Computed values

At the DFT (PBEsol) level, trigonal Ga3BP3Sb (No. 156) shows a cell volume per atom of 20 A^3/atom. According to SevenNet-l3i5 (machine-learned potential), rhombohedral In4PAsSb2 (No. 160) has a formation enthalpy of -0.1 eV atom⁻¹. At the DFT-LDA level, orthorhombic PbWSi2O8 (No. 47) (under an applied pressure of 7.5 GPa) shows a computed band gap Eg of 0.0 eV. At the DFT (PBE) level, trigonal AlMn8Nb3 (No. 156) (-1% (0001) biaxial strain) shows an out-of-plane strain ε⊥ for the (0001) orientation of 0.967 %. According to DFT (PBE), orthorhombic CoYSi (No. 62) has a magnetization M of 0.0 μB per atom. According to r2SCAN meta-GGA, tetragonal Al3PSb2 (No. 119) (remark: doubtful: it includes the strain energy of another functional's geometry) has a formation enthalpy of -0.4 eV atom⁻¹. According to DFT (PBEsol), orthorhombic VOSe (No. 65) (-1.2% [100] uniaxial strain) has a magnetization M of 0.3 μB per atom. At the DFT (PBEsol) level, beta-Si3N4 (No. 176) (+1.2% [11-20] uniaxial strain) shows a cell volume per atom of 11 A^3/atom. When unstrained Si3N4 (P63/m) is measured, the volume is 10.40 Å³/atom (295 K, diffraction). According to GW (G0W0@PBE), trigonal ordered Hg0.5Mg0.5S (No. 156) (-2% [0001] uniaxial strain) has a computed band gap Eg of 1.4 eV. At the r2SCAN meta-GGA level, a freestanding sheet of TiZrPtS6 shows a valence band maximum below the vacuum level of 6.4 eV. At the r2SCAN+rVV10 level, monoclinic Ni3Pd3Rb4S8 (No. 5) (+2% (001) biaxial strain) shows a me* of 1.12 m_0. According to DFT-LDA, monoclinic AlIn3B2N6 (No. 8) (under an applied pressure of 2.5 GPa) has a computed band gap Eg of 0.9 eV. At the DFT (PBE) level, tetragonal Ta2EuO6 (No. 123) (-2.4% (001) biaxial strain) shows a cell volume per atom of 14 A^3/atom. Measurements on unstrained Ta2EuO6 (Pmmm) find a volume of 13.02 Å³/atom (diffraction). At the DFT (PBEsol) level, tetragonal Ir2RhTa (No. 123) shows a formation enthalpy of -0.7 eV atom⁻¹. According to DFT (PBEsol), 21R-SiC (R3m) (-3% uniaxial strain along [1-100]) has a cell volume per atom of 10 A^3/atom. Experiment gives unstrained SiC (P3m1) a volume of 10.33 Å³/atom (diffraction). At the DFT (PBEsol) level, trigonal Cd2MgO3 (No. 164) (-2% (0001) biaxial strain) shows a ΔE vs. the undeformed cell of 7.491 meV per atom and an avg. in-plane stress (+ = tension) of -5.051 GPa. According to SevenNet-0 (machine-learned potential), rhombohedral TaSi4C5 (No. 160) has a lowest zone-centre optic mode frequency (negative when imaginary) of 79.70 cm⁻¹. At the r2SCAN meta-GGA level, tetragonal ordered Ti0.25Zr0.75O2 (No. 139) (under an applied pressure of 2 GPa) shows a cell volume per atom of 10 A^3/atom. At the DFT (PBEsol) level, tetragonal Ti2CO2 (No. 119) (under an applied pressure of 6 GPa) shows a unit-cell parameter a of 3.247 Å, a lattice parameter c of 10.91 Å, a mass density of 4.036 g cm⁻³, an average nearest-neighbor distance of 1.866 Å, a shortest C nearest-neighbour distance of 2.018 Å and a largest C–ligand distance in the first coordination shell of 2.018 Å. At the rVV10 level, ZrTe2 (P-3m1) shows a density of states within about 0.2 eV of the Fermi energy of 0.293 states/eV per atom and a ⟨vF⟩ of 4.249 10⁵ m/s. At the MACE-MPA-0 (machine-learned potential) level, AuCuSn2 (P-6m2) (-1.6% biaxial strain in the (0001) plane) shows a ΔE vs. the undeformed cell of 3.904 meV per atom and an avg. in-plane stress (+ = tension) of -1.800 GPa. According to rev-vdW-DF2, Sn5MgO6 (P4mm) (+2.25% biaxial strain in the (001) plane, other dimensions held) has a direction-averaged hole mass mh (harmonic mean) of 1.511 m_0, a ΔE vs. the undeformed cell of 8.926 meV per atom and an avg. in-plane stress (+ = tension) of 3.519 GPa. According to DFT (PBEsol), Sn2GeSi (P21/m) has a lowest zone-centre optic mode frequency (negative when imaginary) of 42.47 cm⁻¹. According to PBE+U, cubic Cr4Cd3O6F6 (No. 217) has a cell volume per atom of 18 A^3/atom. According to DFT-LDA, a sheet of GeSSe (+1.5% biaxial strain in its plane) (remark: doubtful: the gap is so narrow that the bands may be crossed or inverted) has a computed minimum direct energy gap of 0.684 eV. According to DFT-LDA, Ba8NBi4F (C2/m) (+0.5% uniaxial strain along [001]) has a largest Bi–ligand distance in the first coordination shell of 3.857 Å and a mean ε_trans of -0.104 %. At the PBE+D3(BJ) level, Al2TeSe (P-6m2) (+3% shear strain between [11-20] and [0001]) shows a computed minimum direct energy gap of 1.217 eV. At the GFN1-xTB (tight binding) level, trigonal ordered In0.5Ga0.5N (No. 156) (+1.2% [0001] uniaxial strain) shows a lowest zone-centre optic mode frequency (negative when imaginary) of 79.64 cm⁻¹. According to DFT-LDA, tetragonal InCuRbN2 (No. 115) has a formation enthalpy of 0.3 eV atom⁻¹. At the PET-MAD-S 1.6 (machine-learned potential) level, tetragonal InLiTe2 (No. 140) shows a cell volume per atom of 30 A^3/atom. According to DFT (PBE), monoclinic PbSrRb2Br6 (No. 14) (-3.6% [100] uniaxial strain) has a me* of 0.38 m_0. At the DFT (PBE) level, monoclinic Ga2In2N3As (No. 6) shows a shortest N nearest-neighbour distance of 1.957 Å and a largest N–ligand distance in the first coordination shell of 2.271 Å.